Crystal, Space group, Case, observed, Method, Remark, Result
Al₁₀NbW, "P312, No. 149", +1.5% (0001) biaxial strain, -, DFT (PBEsol), -, "energy relative to the unstrained cell 5.414 meV/atom; mean in-plane stress, positive in tension 3.457 GPa"
GaIn₃SSe₃, "P3m1, No. 156", +2% (0001) biaxial strain, -, PBE+D3(BJ), -, "energy relative to the unstrained cell 5.169 meV/atom; mean in-plane stress, positive in tension 1.549 GPa"
ordered Mg₀.₂₅Zn₀.₇₅O, "P3m1, No. 156", -1.6% (0001) biaxial strain, -, PBEsol+D3, -, volume 12 Å³ per atom
Al₄CoPtRu₂, "P4/mmm, No. 123", -, -, r2SCAN meta-GGA, -, lattice constant a 2.986 Å; lattice constant c 11.69 Å; density 8.983 g/cm³; mean distance to the nearest neighbour 2.542 Å
LiZnPS4, I-4, -3% biaxial strain in the (001) plane, unstrained LiZnPS4 (I-4): optical gap 3.38 eV (at an unstated temperature), PBE0@PBE, -, calculated band gap 4.6 eV
CdMg₃S₆Zn₂, "P3m1, No. 156", -, -, r2SCAN meta-GGA, -, hole mass (harmonic mean over directions) 0.659 m_e
Cr₂Pd₂₁Ti₅, "P-3m1, No. 164", -, -, DFT (PBE), -, net magnetic moment 0.2 μB per atom
PdSi₂Ti, "P2₁/m, No. 11", +0.8% (100) biaxial strain, -, revPBE, -, density of states within about 0.2 eV of the Fermi level 0.347 states/eV per atom
NaCuO, I4/mmm, -3.6% biaxial strain in the (001) plane, unstrained NaCuO (I4/mmm): volume 15.27 Å³/atom (diffraction), RPBE, -, volume 16 Å³ per atom
In2GaAlP4, I-4, -1% biaxial strain in the (100) plane, "unstrained Al0.25Ga0.25In0.5P (alloy, F-43m): band gap 2.25 eV (disordered alloy, at direct-indirect crossover composition)", DFT (PBEsol), -, calculated band gap 1.4 eV
C₂HfSi, "P3m1, No. 156", "P3m1 ordering, 12% unlike pairs", -, DFT (PBE), -, volume 13 Å³ per atom
Ruddlesden-Popper HfO₄Sr₂, -, "(100) biaxial strain, ε∥ = +1.6%, ε⊥ = 0", -, MACE-MPA-0 (machine-learned potential), -, "energy relative to the unstrained cell 7.280 meV/atom; mean in-plane stress, positive in tension 4.501 GPa"
luzonite-type In₀.₇₅Ga₀.₂₅As, "P-43m, No. 215", -1.5% (001) biaxial strain, "unstrained In0.75Ga0.25As (alloy, F-43m): band gap 0.57 eV (12 K, band-to-band photoluminescence peak)", PBE+D3, -, calculated band gap 0.0 eV
Cd₃Pt₂Sn, "R3m, No. 160", -, -, DFT (PBE), -, formation energy -0.3 eV per atom
21R-SiC, R3m, -, "band gap 2.86 eV (21R, 4.2 K, indirect, exciton gap (exciton binding energy not added))", DFT (PBEsol), -, calculated band gap 1.7 eV
CaIr₄Mn₃O₁₂, "Im-3, No. 204", -, -, r2SCAN meta-GGA, -, largest spin moment on one atom 3.940 μB
Al₃As₂P, "P3m1, No. 156", external pressure of 3 GPa, -, GW (G₀W₀@LDA), -, calculated band gap 1.8 eV
MoNa₂O₆Re, "R-3, No. 148", sheared by +2.4% between the [1-100] and [0001] axes, -, r²SCAN+rVV10, -, density of states within about 0.2 eV of the Fermi level 0.275 states/eV per atom
MgSSeZn, "P3m1, No. 156", -, -, DFT-LDA, -, mean electron effective mass 0.16 electron masses
ordered Sn₀.₂₅Ge₀.₇₅, "P3m1, No. 156", sheared by +1.5% between the [1-100] and [11-20] axes, -, DFT (PBEsol), -, lowest optical phonon at the zone centre (negative if imaginary) 36.27 cm⁻¹
AgCuS, "Cmcm, No. 63", uniaxial [100] strain of +2.4%, -, r2SCAN meta-GGA, -, "energy relative to the unstrained cell 2.286 meV/atom; uniaxial stress, positive in tension 1.716 GPa"
CSi₇, "R3, No. 146", -, -, GFN1-xTB (tight binding), -, volume 17 Å³ per atom
HgPb₂S₂Te, "I4mm, No. 107", -, -, LAK, doubtful: it includes the strain energy of another functional's geometry, formation energy -0.3 eV per atom
N₁₁Sc₃Si₆, "P4bm, No. 100", -, -, PET-MAD-S 1.6 (machine-learned potential), -, volume 11 Å³ per atom